{"compound": "PtCu5", "space_group": "C2/m", "system": "-0.5% uniaxial strain along [001]", "method": "WC", "density of states within about 0.2 eV of the Fermi level [states/eV per atom]": 0.313, "energy relative to the unstrained cell [meV/atom]": 0.186, "uniaxial stress, positive in tension [GPa]": -0.905}
{"compound": "CsRb2Co2F9", "space_group": "P63/mmc", "method": "r2SCAN", "largest spin moment on one atom [μB]": 3.190}
{"compound": "ordered Mg0.5Zn0.5Te0.25Se0.75", "space_group": "Fmm2, no. 42", "method": "mBJ", "electron effective mass [electron masses]": 0.22}
{"compound": "ordered Hf0.5Zr0.5Se2", "space_group": "P21/m, no. 11", "method": "GLLB-SC", "calculated smallest direct gap [eV]": 1.709}
{"compound": "ordered Ge0.2Si0.8C", "space_group": "Cm, no. 8", "method": "PBEsol", "formation energy [eV per atom]": 0.32}
{"compound": "CsCuCoF6", "space_group": "Imma", "method": "r2SCAN", "magnetic moment [μB per atom]": 0.56}
{"compound": "CdHgZnS3", "space_group": "P3m1, no. 156", "method": "MACE-MPA-0 (machine-learned potential)", "shear modulus (Hill average) [GPa]": 18.17, "Young's modulus (Hill average) [GPa]": 48.99, "elastic constant C11 [GPa]": 82.35, "elastic constant C12 [GPa]": 40.13, "elastic constant C13 [GPa]": 35.25, "elastic constant C33 [GPa]": 99.37}
{"compound": "Hg2MgZn3Se6", "space_group": "Cm, no. 8", "method": "PBEsol", "volume [Å³ per atom]": 25.0}
{"compound": "ordered Ga0.75Al0.25As", "space_group": "P3m1, no. 156", "system": "[0001] axis strained uniaxially by +1.5%", "method": "PBEsol", "remark": "without LO-TO splitting", "highest zone-center phonon [cm⁻¹]": 357}
{"compound": "In4Ga2As3Sb3", "space_group": "C2", "method": "r²SCAN+rVV10", "remark": "doubtful: the gap is so narrow that the bands may be crossed or inverted", "calculated smallest direct gap [eV]": 0.047}
{"compound": "ordered MoS0.25Se1.75", "space_group": "P3m1, no. 156", "system": "-1% (0001) biaxial strain", "method": "rev-vdW-DF2", "hole mass (harmonic mean over directions) [m_e]": 1.382, "energy relative to the unstrained cell [meV/atom]": 2.977, "mean in-plane stress, positive in tension [GPa]": -2.275}
{"compound": "rocksalt TiC", "method": "PBEsol", "formation energy [eV per atom]": -0.90, "experiment": "formation enthalpy = -184.1 kJ/mol (298.15 K, oxygen bomb calorimetry)"}
{"compound": "CuSbS2", "space_group": "Pnma, no. 62", "method": "RPBE+D3", "calculated band gap [eV]": 0.64, "experiment": "optical gap = 1.4 eV (taken as an indirect edge, at an unstated temperature, by diffuse reflectance, on a powder)"}
{"compound": "NiMoP2", "space_group": "P63/mmc, no. 194", "system": "[0001] axis strained uniaxially by +2.4%", "method": "r2SCAN", "lowest optical phonon at the zone centre (negative if imaginary) [cm⁻¹]": 116.5}
{"compound": "TiMo3", "space_group": "Cmmm", "method": "PBE", "remark": "without LO-TO splitting", "highest zone-center phonon [cm⁻¹]": 248}
{"compound": "NbWTe4", "space_group": "P-6m2, no. 187", "system": "[1-100] axis strained uniaxially by +2%", "method": "rev-vdW-DF2", "lattice constant a [Å]": 3.651, "lattice constant c [Å]": 13.82, "density [g/cm³]": 8.300, "mean distance to the nearest neighbour [Å]": 2.770, "shortest distance from Te to its first shell of neighbours [Å]": 2.748, "longest distance from Te to its first shell of neighbours [Å]": 2.807}